compound; symmetry; system; expt.; theory; remark; result
Y2Se3; R-3c; -; -; MACE-MPA-0+D3(BJ) (machine-learned potential); without LO-TO splitting; highest optical phonon frequency at Γ 191 1/cm
ordered In₀.₅Al₀.₅P; P-4m2, #115; pressurized to 1.5 GPa; -; r²SCAN+D3(BJ); -; mean atomic volume 22.3 Å^3/atom
Ba₃OS₂; P-3m1, #164; +1.6% strain applied along the [1-100] axis; -; MACE-MPA-0 (machine-learned potential); -; "energy difference ΔE with respect to the unstrained lattice 0.855 meV/atom; uniaxial stress σ (positive in tension) 0.569 GPa"
VSn2I6; C2/m; -; -; PBEsol+SOC; -; "largest local spin magnetic moment μ_spin 2.613 μB; maximum absolute local orbital moment 0.037 μB"
Al₅N₂PAs₂; R3m, #160; pressurized to 4 GPa; -; PBE0; -; calculated VBM–CBM gap 0.60 eV
L12 TiPd₃; Pm-3m, #221; -; TiPd3 (P63/mmc): formation enthalpy -260 kJ/mol, or -0.6737 eV/atom (powder, direct synthesis calorimetry); RPA@r²SCAN; -; ΔEf -0.67 eV atom⁻¹
GaAl₄SbAs₄; Imm2, #44; pressurized to 6 GPa; -; r²SCAN+SOC; -; mean atomic volume 22.3 Å^3/atom
In2Al3AsBi4; R3m; -; -; r²SCAN+SOC; -; ΔEf -0.04 eV atom⁻¹
C₂HgN₂S₂; C2/m, #12; pressurized to 1.5 GPa; "C2HgN2S2 (C2/m): a = 10.878, b = 4.042, c = 6.435 Å (single crystal, single-crystal diffraction, on the paper's own axes); C2HgN2S2 (C2/m) at ambient pressure: density 3.71 g/cm³"; HSE06+D3; -; "cell length a 10.75 Å; lattice parameter b 3.895 Å; c-axis lattice parameter 6.249 Å; ρ_calc 4.024 g/cm³; mean nearest-neighbor separation 1.481 Å; distance from mercury to the closest atom in its first coordination shell 2.421 Å"
BaZnSbH; P3m1, #156; -; -; AM05; -; ΔEf -0.69 eV atom⁻¹
K₂Na₂SiO₄; C2/m, #12; -; -; DFT-PBEsol; doubtful; "average high-frequency dielectric constant 4.135; orientationally averaged refractive index in the long-wavelength limit 2.033"
wurtzite gallium(III) arsenide; -; -; GaAs (phase not stated): band gap 1.42 eV (crystalline material); DFT-PBEsol; -; calculated VBM–CBM gap 0.44 eV